{"compound": "iron(II) orthogermanate", "space_group": "Fd-3m", "method": "WC", "mean density of states in a window of roughly ±0.4 eV centred on EF [states/eV per atom]": 0.467, "spin polarization ratio near the Fermi energy [%]": -98.67, "maximum local spin moment [μ_B]": 3.482, "observed": "ordered moment = 3 μB (for Fe, give or take 0.1, in a non-coplanar order with six propagation vectors, by neutron diffraction, on a single crystal)"}
{"compound": "TaTiN2", "space_group": "Imm2", "method": "SCAN", "V/N [Å³/atom]": 10.2}
{"compound": "Li8HfO6", "space_group": "R-3", "system": "+3% [0001] uniaxial strain, lateral dimensions fixed", "method": "GLLB-SC", "electron effective mass [m0]": 0.67}
{"compound": "In3GaN3As", "space_group": "Amm2", "system": "[001]–[100] shear strain: +1.5%", "method": "revPBE+D3(BJ)", "calculated bandgap [eV]": 0.00}
{"compound": "sinoite (disilicon dinitride oxide)", "method": "PET-OMat-S (machine-learned potential)", "V/N [Å³/atom]": 12.2, "observed": "volume = 11.70 Å³/atom (diffraction)"}
{"compound": "InGaPAs", "space_group": "R3m", "system": "+1.2% biaxial strain parallel to (0001)", "method": "MACE-MPA-0 (machine-learned potential)", "E(ε) − E(0) [meV atom⁻¹]": 2.741, "avg. in-plane stress (+ = tension) [GPa]": 1.421}
{"compound": "Sn2CSi", "space_group": "P3m1", "method": "PET-OMAD-S (machine-learned potential)", "V/N [Å³/atom]": 19.3}
{"compound": "Ga4Al2P5As", "space_group": "Pmm2", "method": "GGA-PBEsol", "electron effective mass [m0]": 0.36}
{"compound": "NbWS3Se", "space_group": "C2/m", "system": "-0.75% biaxial strain in the (100) plane", "method": "PBE+D3(BJ)", "E(ε) − E(0) [meV atom⁻¹]": 1.753, "avg. in-plane stress (+ = tension) [GPa]": -1.784}
{"compound": "Mg3GaC", "space_group": "Pm-3m", "method": "RPBE", "V/N [Å³/atom]": 17.7}
{"compound": "Sc2SeTe2", "system": "2D slab", "method": "r²SCAN", "calculated minimum direct band gap [eV]": 1.389}
{"compound": "Hg4SSeTe2", "space_group": "P3m1", "method": "Stillinger-Weber (force field)", "lowest zone-center optical phonon frequency (negative if imaginary) [cm-1]": 15.32}
{"compound": "Bi2PbSnO6", "space_group": "Pmm2", "method": "GGA-PBE", "electron effective mass [m0]": 0.50}
{"compound": "beta-copper(I) aluminate", "system": "+3% biaxial strain parallel to (010)", "method": "GGA-PBEsol", "distance from aluminum to the furthest atom in its first coordination sphere [Å]": 1.799, "out-of-plane strain ε⊥ for the (010) orientation [%]": -3.051}
{"compound": "PtCoSi2", "space_group": "Pmc2_1", "method": "GGA-PBE", "V/N [Å³/atom]": 13.5}
{"compound": "TiNbN2", "space_group": "P-6m2", "method": "PET-OMAD-S (machine-learned potential)", "Hill shear modulus [GPa]": 170.9, "modulus of elasticity (Hill average) [GPa]": 424.9, "elastic constant C11 [GPa]": 504.6, "elastic constant C12 [GPa]": 135.2, "elastic constant C13 [GPa]": 141.3, "elastic constant C33 [GPa]": 649.9}